DFT results

- trigonal Ge3Si [P3m1], Cu(i)× defect, Ge-rich environment, 36 atoms per supercell: PBE formation energy 1.41 eV
- tetragonal Si3C [P-4m2], Ga(Si) defect (next to 4 Si), (001)-oriented, in-plane biaxial strain of +1.2%, 1 of 24 sites doped: rev-vdW-DF2 density of states within about 0.4 eV of the Fermi level 0.164 states/eV per atom
- Cs4NaLiSb2Cl12 [I4/mmm]: MACE-MPA-0 (machine-learned potential) volume 32.7 Å³ per atom
- SnSiO4 [P-421m], neutral Si vacancy, 24-atom cell: PBEsol net spin moment of the cell 4 μB, largest spin moment on one atom 0.511 μB
- ZrWC [P3m1], neutral W vacancy, 27-atom cell: LAK density of states within about 0.4 eV of the Fermi level 0.409 states/eV per atom
- gamma-CuTi-type ZrAg: LDA density of states within about 0.2 eV of the Fermi level 0.564 states/eV per atom, mean Fermi velocity 4.791 10⁵ m/s
- trigonal GaBBi2 [P3m1], Va(Ga)× defect, 36-atom supercell: PBE mean outward shift of the defect site's first shell of neighbours -0.347 Å, largest shift of a host atom 0.425 Å
- rhombohedral Bi2SSeTe [R3m], atomically thin sheet, 1L nanosheet: LDA formation energy -0.28 eV per atom
- (10-10)-oriented InN surface, 12.3 Å thick: LDA (remark: doubtful: it includes the strain energy of another functional's geometry) surface energy 1.50 J/m²
- (110)-oriented Mo surface, 4.4 Å thick: PBE work function 4.38 eV [measured: work function 4.95 eV ((110) face)]
- AlB2-type ScB2: MACE-MPA-0 (machine-learned potential) volume 10.0 Å³ per atom [measured: volume 10.08 Å³/atom (diffraction)]
- TaC [F-43m], (110) surface, 17.0 Å film: r2SCAN+rVV10 density of states within about 0.2 eV of the Fermi level 0.319 states/eV per atom
- (110)-oriented Au surface, 17.3 Å thick: PBE density of states within about 0.2 eV of the Fermi level 0.283 states/eV per atom
- (11-20)-oriented rhombohedral ScTiCN surface [R3m], 7.8 Å thick: PBE density of states within about 0.2 eV of the Fermi level 0.265 states/eV per atom
- (0001)-oriented hexagonal Gd2O3 surface [P-3m1], 11.9 Å thick: PBE ionization potential 5.86 eV
- Si4Ge3C [P-43m]: PBEsol density of states within about 0.4 eV of the Fermi level 0.111 states/eV per atom, shear modulus (Hill average) 61.27 GPa, Young's modulus (Hill average) 151.3 GPa, energy of mixing from SiGe and SiC in the F-43m structure 274.9 meV/atom, Poisson's ratio (Hill average) 0.234, Vickers hardness (empirical estimate) 9.252 GPa